Calculated properties

Compound	Symmetry	System	Method	Remark	Result	experiment
MgSnS₂	-	two-dimensional crystal	LDA	-	calculated smallest direct gap 1.719 eV	-
Pb₂AlNbO₆	No. 123	-	PBE	-	hole mass (harmonic mean over directions) 0.433 m_e	-
InNa₂AgO₂	No. 107	-	PBE+D3	-	volume 17.4 Å³ per atom	-
Hf₂TiNbSi₄	No. 47	-	PBEsol	-	energy of formation -0.51 eV per atom	-
W₃Se₄	-	two-dimensional crystal	PBEsol	-	density of states within about 0.2 eV of the Fermi level 0.431 states/eV per atom	-
PdNi₃GeSi	No. 51	3 GPa	PBE	-	density of states within about 0.4 eV of the Fermi level 0.567 states/eV per atom	-
rock-salt VN	No. 225	-	PBEsol	without LO-TO splitting	top optical phonon 391 cm⁻¹	-
BaAlBO₃F₂	No. 190	-	revPBE	-	volume 13.2 Å³ per atom	BaAlBO3F2 (P63/m): volume = 12.12 Å³/atom (diffraction)